DFT results

crystal, space group, case, measured, theory, remark, result
CsNiCl3, P63/mmc, +2.4% uniaxial strain along [0001], "unstrained CsNiCl3 (P63/mmc): ordered moment 0.9 μB (for Ni, neutron diffraction)", PBEsol, -, "largest spin moment on one atom 1.448 μB; energy relative to the unstrained cell 2.301 meV/atom; uniaxial stress, positive in tension 1.225 GPa"
orthorhombic Nb1 O4 V1, Cmmm, moments aligned ferromagnetically, -, PBEsol, doubtful, largest spin moment on one atom 1.183 μB
orthorhombic Co1 Mg1 O2, Ama2, -, -, PBE, -, largest spin moment on one atom 2.528 μB
As1 Mn2 O6 P1, -, nanosheet, -, HSE03, not the ground state, largest spin moment on one atom 4.554 μB